DFT results

HSE06 hybrid DFT predicts that neutral H at an interstitial site (H(i)) in mercury chromite (HgCr2O4) (space group I4_1/amd) (28-site supercell, all Δμ = 0 relative to the elemental phases) (remark: doubtful: it includes the strain energy of another functional's geometry) has a formation energy of 1.74 eV.

N12 gives the Pt6Ni2Al (100) surface (space group C2/m) (8.1 Å slab) a density of states within about 0.2 eV of the Fermi level of 1.417 states/eV per atom, a spin polarisation near the Fermi level of -27.63 % and a largest spin moment on one atom of 0.608 μB.

r2SCAN meta-GGA predicts that the (100) surface of WSi2C3 (space group Imm2) (6.1 Å film) has a mean distance to the nearest neighbour of 1.855 Å, a distance between the film's outermost nuclei of 4.585 Å and a shortest distance between two atoms of 1.791 Å.

HSE12s predicts that an Y-on-Pt substitution (Y(Pt)) in A15 Nb3Pt (1/8 substitution) has a density of states within about 0.4 eV of the Fermi level of 0.804 states/eV per atom.

DFT (PBEsol) predicts that Mn substituting for Fe in Ti2FeIr (space group P4/mmm) (1 in 8) has a lattice constant a of 2.984 Å, a lattice constant c of 6.098 Å, a mean distance from the doped site to its 8 nearest neighbours of 2.543 Å and a change in volume per atom of -0.081 %.

HSE06 hybrid DFT predicts that Hf3Si2 (space group P4/mbm) (remark: doubtful: it includes the strain energy of another functional's geometry) has a formation energy of -0.87 eV per atom.

r2SCAN+SOC predicts that Lu substituting for Y in YCu3Al2 (space group Cmcm) (1 in 4) has a density of states within about 0.4 eV of the Fermi level of 0.393 states/eV per atom.

HSE06 hybrid DFT predicts that In4BiSb3 (space group P-43m) (remark: doubtful: it includes the strain energy of another functional's geometry) has an energy of mixing from InSb and InBi in the F-43m structure of 3.856 meV/atom.

TASK predicts that the MnAu2Ag (100) surface (space group I-4m2) (4.0 Å slab) has a work function of 4.14 eV.

r2SCAN meta-GGA gives K2TiSnO6 (space group P4mm) a lattice constant a of 3.734 Å and a lattice constant c of 11.32 Å.

PET-OMAD-S (machine-learned potential) gives Ta4Mo (space group I4/m) an elastic constant C44 of 46.51 GPa, a Poisson's ratio (Hill average) of 0.375, a longitudinal speed of sound in a polycrystal of 4.043 km/s, a transverse speed of sound in a polycrystal of 1.808 km/s and an elastic Debye temperature of 235.4 K.

PBEsol+D3 predicts that neutral H at an interstitial site (H(i)) in ordered Ga0.5Al0.5P (space group P3m1) (36-site supercell, all Δμ = 0 relative to the elemental phases) (remark: doubtful: it includes the strain energy of another functional's geometry) has a formation energy of 1.77 eV.

HSEsol predicts that a 2D form of AuGaBrI3 (space group P1) (1-layer) has a theoretical smallest direct gap of 3.370 eV.

HISS predicts that NbMo2Ir (space group Ama2) has a theoretical band gap of 0.00 eV.

HSE06 hybrid DFT predicts that the ordered Hg0.5Zn0.5S0.5Se0.5 (110) surface (space group P222_1) (8.1 Å slab) has a mean distance to the nearest neighbour of 2.386 Å, a distance between the film's outermost nuclei of 6.869 Å and a shortest distance between two atoms of 2.271 Å.

HSE06 hybrid DFT predicts that a Mg-on-Zn substitution (Mg(Zn)) (site 1 of 3) in ordered Cd0.25Zn0.75Se (space group Cm) (1/12 substitution) has a theoretical widest gap near the Fermi level of 2.135 eV and a theoretical gap between filled and empty levels of 2.135 eV. In the lab, Cd0.25Zn0.75Se (alloy, F-43m) shows a band gap of 2.46 eV (film, 15 K, photoluminescence).